cubic SrTiO3 (Pm-3m), +1.6% uniaxial strain along [111] by GGA-PBEsol → lattice constant a 3.904 Å, density 5.122 g/cm³, mean distance to the nearest neighbour 2.110 Å, shortest distance from O to its first shell of neighbours 1.952 Å, longest distance from O to its first shell of neighbours 1.952 Å, mean transverse strain -0.383 %; vs expt.: unstrained SrTiO3 (Pm-3m): a = 3.91 Å (single crystal, 298 K, (110)-oriented substrate, X-ray diffraction); unstrained SrTiO3 (cubic, Pm-3m): density = 5.1 g/cm³ (298 K)
delta-hafnium nitride, 8 GPa by GGA-PBEsol → calculated band gap 0.00 eV; vs expt.: HfN (Fm-3m) at ambient pressure: band gap = 0 eV (a metal, no gap)
FeCo3PtNi3 (P-4m2), uniaxial strain ∥ [001]: -0.8% by GGA-PBEsol → volume 11.1 Å³/atom
indium monosulfide (P63/mmc) by PET-OMAD-S+D3(BJ) (machine-learned potential) (remark: without LO-TO splitting) → highest zone-center phonon frequency 300 cm-1; vs expt.: InS (Pnnm): highest zone-centre phonon = 317.6 cm⁻¹ (single crystal, 300 K, Raman scattering)
FePdNi2 (R3m), uniaxial strain ∥ [0001]: -1% by GGA-PBEsol → volume 11.8 Å³/atom
wurtzite Si0.5Ge0.5 (P63mc), +3% (0001) biaxial strain by GFN1-xTB (tight binding) (remark: without LO-TO splitting) → highest zone-center phonon frequency 316 cm-1; vs expt.: Si0.5Ge0.5 (diamond-type random alloy, Fd-3m): highest zone-centre phonon = 490 cm⁻¹ (film, 300 K, Raman scattering)
B1 aluminum antimonide by GGA-PBEsol → density of states within about 0.2 eV of the Fermi level 0.567 states/eV per atom, mean Fermi velocity 8.938 10⁵ m/s
Fe2Ni (I4/mmm), at 4.5 GPa by GGA-PBE → volume 11.2 Å³/atom
Zn2Cd3Sn3O8 (P4mm) by MACE-MPA-0 (machine-learned potential) (remark: doubtful: it includes the strain energy of another functional's geometry) → formation energy -1.10 eV/atom
ordered Ga0.5Al0.5As0.875Sb0.125 (Pm), uniaxial strain ∥ [001]: -3% by PBE+D4 → hole mass (harmonic mean over directions) 0.153 m_e
La2MoN2O2 (P-6m2), at 10 GPa by GGA-PBEsol (remark: doubtful) → density of states within about 0.2 eV of the Fermi level 0.306 states/eV per atom, spin polarisation near the Fermi level -23.43 %, largest spin moment on one atom 0.872 μB
KLiO8I2 (R-3m) by GGA-PBEsol (remark: doubtful) → hole mass (harmonic mean over directions) 3.314 m_e